Calculated properties

GaAl2As3 (space group P3m1), -2.4% biaxial strain in the (0001) plane by r²SCAN (remark: without LO-TO splitting) => top optical phonon 389 cm-1
cubic strontium titanium oxide by rigid-ion Morse (force field) => shear modulus (Hill average) 96.33 GPa, Young's modulus (Hill average) 242.8 GPa, elastic constant C11 255.2 GPa, elastic constant C12 125.9 GPa, elastic constant C44 125.9 GPa, Poisson's ratio (Hill average) 0.261; vs experiment: shear modulus = 117 GPa (perovskite, isotropic aggregate value), Young's modulus = 285 GPa, C11 = 315 GPa (cubic perovskite, single crystal, 300 K, resonant ultrasound spectroscopy), C12 = 102.5 GPa (cubic, single crystal), C44 = 121.5 GPa (cubic, single crystal, 298 K, adiabatic), Poisson's ratio = 0.23
SnSSe, sheet by PBE+D3(BJ) => electron affinity 5.28 eV
W3MoS8 (space group Imm2, no. 44) by vdW-DF-cx => calculated band gap 0.82 eV; vs experiment: Mo0.25W0.75S2 (alloy, P63/mmc): optical gap = 1.9 eV (1 layer, reflectance contrast at room temperature)